Calculated properties

Sn2CGe [R3m, rhombohedral]
functional: DFT (PBE)
DOS within ~0.2 eV of EF: 0.192 states/eV per atom
mean Fermi speed: 4.319 10⁵ m/s

GaAlO3 [R3c, rhombohedral], -3% axial strain along [0001] at fixed cross-section
functional: HSE06@PBE
calculated VBM–CBM gap: 5.53 eV
lab value: GaAlO3 (alloy, R-3c): band gap = 6.45 eV (film, XPS energy-loss onset)

LaTiO2Te [P4/mmm, tetragonal]
functional: DFT (PBE)
DOS within ~0.2 eV of EF: 0.446 states/eV per atom
spin polarization ratio near the Fermi energy: 7.50 %

InCoF4 [P21/c, monoclinic]
functional: r2SCAN meta-GGA
highest spin magnetic moment among all atomic sites: 2.750 μB

ordered Mg0.5Zn0.5S0.625Se0.375 [R3m, rhombohedral], -1% (0001) biaxial strain
functional: DFT (PBEsol)
lattice strain Δd/d0 of the (0001) planes: 0.726 %

MoCoSi [F-43m, cubic]
functional: r2SCAN meta-GGA
lowest zone-center optical phonon frequency (negative if imaginary): 263.1 cm^-1

HfPtSe4 [P2/m, monoclinic], at 8 gigapascals
functional: PBE+D3(BJ)
volume per atom: 19.4 A^3/atom

CoAg2Cu [P2/m, monoclinic], +1.6% (010) biaxial strain
functional: r2SCAN meta-GGA
remark: doubtful: the cells may be in different spin or electronic states, so their differences needn't come from the stated change
magnetization M: 0.49 μ_B/atom

LuAlO3 [P63/mmc]
functional: r2SCAN meta-GGA
unit cell dimension a: 3.369 Å
unit-cell edge length c: 11.48 Å
theoretical density: 7.353 g/cm3
mean NN distance: 1.925 Å
lab value: a = 3.614, c = 10.5 Å; LuAlO3 (perovskite, Pnma): density = 8.3 g/cm³ (single crystal, Ce-activated)

YLaAl2O6 [P21/c]
functional: SevenNet-l3i5 (machine-learned potential)
formation energy: -3.10 eV/atom

Li2CuW2O8 [P-1, triclinic]
functional: DFT (PBE)
remark: doubtful
directionally averaged hole effective mass (harmonic mean): 1.525 m0

YGaN2 [R-3m, rhombohedral]
functional: optB88-vdW
formation energy: -1.01 eV/atom

GeBiSb3Te7 [P3m1, trigonal], +1% (0001) biaxial strain
functional: rev-vdW-DF2
remark: doubtful: the gap is so narrow that the bands may be crossed or inverted
calculated smallest direct gap: 0.141 eV

hexagonal germanium oxide
functional: DFT (PBEsol)
volume per atom: 13.6 A^3/atom
lab value: volume = 13.53 Å³/atom (diffraction)

SiC7 [P-43m, cubic]
functional: DFT (PBE)
volume per atom: 6.9 A^3/atom

HfSnS4 [P3m1, trigonal]
functional: rev-vdW-DF2
electron band mass: 0.56 m0

B1 calcium sulphide, +0.75% (001) biaxial strain
functional: GW (G₀W₀@LDA)
calculated VBM–CBM gap: 4.27 eV
lab value: unstrained CaS (Fm-3m): band gap = 4.4 eV

Ti2CO2 [I-4m2, tetragonal], same cell size and shape as Ge2CO2
functional: PBE+D3(BJ)
remark: without LO-TO splitting
maximum zone-center phonon frequency (no LO-TO splitting): 789 cm^-1

KLaFeTaO6 [F-43m, cubic]
functional: DFT (PBEsol)
remark: doubtful: the cells may be in different spin or electronic states, so their differences needn't come from the stated change
magnetization M: 0.47 μ_B/atom

ordered KTa0.5Nb0.5O3 [Pmm2, orthorhombic]
functional: DFT (PBE)
remark: doubtful
directionally averaged hole effective mass (harmonic mean): 1.528 m0

Cr3GaB4 [Pmmm], +2.4% biaxial strain in the (001) plane
functional: DFT (PBEsol)
unit cell dimension a: 2.984 Å
lattice parameter b: 2.999 Å
unit-cell edge length c: 7.925 Å
theoretical density: 6.297 g/cm3
mean NN distance: 1.958 Å
lattice strain Δd/d0 of the (001) planes: -1.618 %

ordered Ba0.25Ca0.75O [C2/m, monoclinic]
functional: DFT (PBEsol)
mean distance between the barium site and the 6 closest atoms: 2.642 Å

Ta2WC3 [C2/m], +2.4% uniaxial strain along [010], other dimensions held
functional: DFT (PBEsol)
remark: doubtful
ΔE vs. the undeformed cell: 11.37 meV/atom

LiBS2 (lithium metathioborate) [I-42d, tetragonal]
functional: HSE06@PBE
calculated smallest direct gap: 3.397 eV